DFT results

formula & space group & case & method & remark & result & experiment \\
\hline
chalcopyrite ZnSnAs2 & I-42d & (102) surface & r2SCAN+rVV10 & - & γ$_{surf}$ 0.83 J m⁻² & - \\
zincblende MgS & - & - & r2SCAN+rVV10 & - & cell volume per atom 22.5 Å3/atom & MgS (Fm-3m): volume 17.61 Å³/atom (diffraction) \\
Cu2ZrSn & P63/mmc & - & DFT-r2SCAN & - & cell volume per atom 16.8 Å3/atom & - \\
Ga$_2$Nd$_2$Sb & R$\bar{3}$m, No. 166 & - & DFT-r2SCAN & 4f moments left out & total magnetic moment per atom 0.00 Bohr magnetons per atom & - \\
NbLiO$_2$ & P6$_3$/mmc, No. 194 & - & DFT-r2SCAN & - & calculated minimum direct band gap 1.84 eV & - \\
Ga$_3$Cu$_5$Sc$_2$ & Cmc2$_1$, No. 36 & (001) surface plane & BEEF-vdW, on RPBE's structures & - & OH adsorption energy (BEEF-vdW) -1.94 eV; adsorption energy ΔE_Cl calculated with the BEEF-vdW functional -2.55 eV; BEEF-vdW adsorption energy difference E$_{ads}$(Cl) − E$_{ads}$(OH) -0.61 eV & - \\
zircon VTbO$_4$ & - & - & DFT-r2SCAN & - & shear modulus G 53 GPa; elastic modulus (E) 141 GPa & - \\
IrMgSr$_3$O$_6$ & R$\bar{3}$c, No. 167 & - & DFT-r2SCAN & the magnetic order is undecided & total magnetic moment per atom 0.09 Bohr magnetons per atom & - \\